First-principles data

With DFT-r2SCAN, we obtain for BaGa3Al (I4mm) a volume of 22.7 Å³ per atom. With DFT-HSE06, we obtain for CdTi5 (P-6m2) (at 10 GPa) a volume of 16.5 Å³ per atom. In experiments on unstrained AuSn (P63/mmc), the volume is 22.35 Å³/atom (diffraction). Calculations on delta-AuSn (+1.2% (0001) biaxial strain) with DFT-r2SCAN yield a volume of 23.3 Å³ per atom. With DFT-HSE06, we obtain for tetragonal ordered ZrSi1.5Ge0.5C2 (#119) a volume of 14.4 Å³ per atom. Calculations on trigonal Ca3Ag2 (#164) with r²SCAN+SOC yield a volume of 29.7 Å³ per atom. With DFT-r2SCAN, we obtain for wolframite-type NiMoO4 (uniaxially strained by -1.2% along [100]) (remark: not the ground state) a volume of 10.4 Å³ per atom. With DFT-PBEsol, we obtain for hexagonal HgScAu2Si2 (#187) (+4.5% (0001) biaxial strain) a volume of 18.5 Å³ per atom. With rMS-RPBEl, we obtain for BaMg2O3 (Immm) a volume of 13.7 Å³ per atom. With OFR2, we obtain for tetragonal HfBi2 (#129) a volume of 26.3 Å³ per atom. When unstrained MoSi2 (I4/mmm) is measured, the volume is 13.42 Å³/atom (diffraction). Calculations on hexagonal MoSi2 (+1.2% (10-10) biaxial strain) with DFT-r2SCAN yield a volume of 13.5 Å³ per atom. Calculations on tetragonal AuGa2AlAs4 (#121) with DFT-PBEsol yield a volume of 23.0 Å³ per atom. Calculations on tetragonal Rb2TeO4 (#139) with DFT-HSE06 yield a volume of 16.2 Å³ per atom.